## B7NP6 (R3m)
PBEsol results
directional harmonic mean hole mass ⟨1/m_h*⟩⁻¹: 0.364 m0

## Ni₂RhRu₇ (P3m1)
r²SCAN results
density ρ: 11.83 g/cc
average nearest-neighbour interatomic distance: 2.584 Å
lattice parameter a: 2.682 Å
unit cell dimension c: 20.90 Å
mean bond length between the Rh site and its 12 nearest neighbours: 2.681 Å

## Cu2BiScSe4 (I-42m)
PBEsol results
directional harmonic mean hole mass ⟨1/m_h*⟩⁻¹: 0.571 m0
median photon energy hν for optical transitions: 2.692 eV

## C₆H₆S₆ (P2₁/c), +1.6% uniaxial strain along [010]
rVV10 results
cell volume per atom: 13.4 A^3/atom
observed: unstrained C6H6S6 (P21/c): volume 14.51 Å³/atom (293 K, diffraction)

## Ni₄Pd₃ (Immm)
MACE-MPA-0 (machine-learned potential) results
cell volume per atom: 12.9 A^3/atom

## Cr₃O₁₀Sr₄ (I4/mmm), +0.8% biaxial strain in the (001) plane
r²SCAN results
remark: not the ground state
mean density of states in a window of roughly ±0.4 eV centred on E_F: 0.435 states/eV per atom
spin polarisation in the vicinity of the Fermi level: 99.91 %
maximum local spin moment: 2.094 μ_B
E_strained − E_unstrained: -1.387 meV/atom
average in-plane stress (σ_xx + σ_yy)/2 (tensile > 0): 1.249 GPa

## F₆NO₂Sb (Cmmm), at 2 GPa
rev-vdW-DF2 results
remark: doubtful: two programs disagree under rev-vdW-DF2
cell volume per atom: 12.4 A^3/atom

## InSbSeTe₂ (R-3m), R-3m order with 0% unlike pairs
r2SCAN+D3(BJ) results
remark: doubtful
mean density of states in a window of roughly ±0.4 eV centred on E_F: 0.290 states/eV per atom

## SiF2O3S2 (P3121)
r2SCAN+D3(BJ) results
density ρ: 2.453 g/cc
average nearest-neighbour interatomic distance: 1.545 Å
lattice parameter a: 5.819 Å
unit cell dimension c: 12.34 Å
mean bond length between the Si site and its 2 nearest neighbours: 1.565 Å

## CaCuRbS₂ (Cmme)
PET-OMAD-S (machine-learned potential) results
lowest zone-center optical phonon frequency (negative if imaginary): -47.28 1/cm

## AsHf₆MnP (P-6), no spin
HSE06 results
remark: doubtful: it includes the strain energy of another functional's geometry
total energy relative to the ferromagnetically initialized calculation: 683.6 meV per Mn atom

## L12 TiPd3 (Pm-3m), +1.2% biaxial strain in the (111) plane
LDA results
lowest zone-center optical phonon frequency (negative if imaginary): 136.1 1/cm

## AgBaScTe₃ (Cmcm)
PBE0-1/3 results
computed direct band gap: 2.395 eV

## CsMg2Ca2As3 (Pmmm)
PBEsol results
computed energy gap: 0.66 eV

## IrAsF6 (R-3)
r²SCAN results
lowest zone-center optical phonon frequency (negative if imaginary): 136.0 1/cm

## MoN₄Zr₄ (I4/m), +0.75% biaxial strain in the (001) plane
revTPSS results
mean density of states in a window of roughly ±0.2 eV centred on E_F: 0.253 states/eV per atom